First-principles data

TiO (P63/mmc) | SevenNet-l3i5 (machine-learned potential) | cell volume per atom 9.8 Å3/atom [experiment: TiO (Fm-3m): volume 9.89 Å³/atom (diffraction)]
Pb2CeWS6 (P4/mmm, tetragonal) | DFT (r2SCAN) (remark: doubtful: it includes the strain energy of another functional's geometry) | heat of formation -0.61 eV per atom
Pb6ZnS7 (R-3m, rhombohedral) | DFT-PBEsol | heat of formation -0.53 eV per atom
ordered Hg0.5Zn0.5S (P63mc, hexagonal) | HSE06@PBE | computed energy gap 1.36 eV
TiPtSiP (P4/nmm, tetragonal), with the lattice vectors of ZrPtSiP | DFT (LDA) | density of states N(E) averaged over approximately EF ± 0.2 eV 0.521 states/eV per atom
BiVO3 (P4mm, tetragonal) | DFT (LDA) | computed energy gap 0.00 eV
IrRh2Sn (I4/mmm, tetragonal), +2.4% [001] uniaxial strain | DFT-PBE | density of states N(E) averaged over approximately EF ± 0.2 eV 1.261 states/eV per atom | ⟨vF⟩ 2.094 10⁵ m/s | strain energy Es 5.681 meV atom⁻¹ | uniaxial stress σ (positive in tension) 4.875 GPa
PtAl2 (Fm-3m, cubic), with the lattice vectors of PtIn2 | revPBE+SOC | computed energy gap 0.00 eV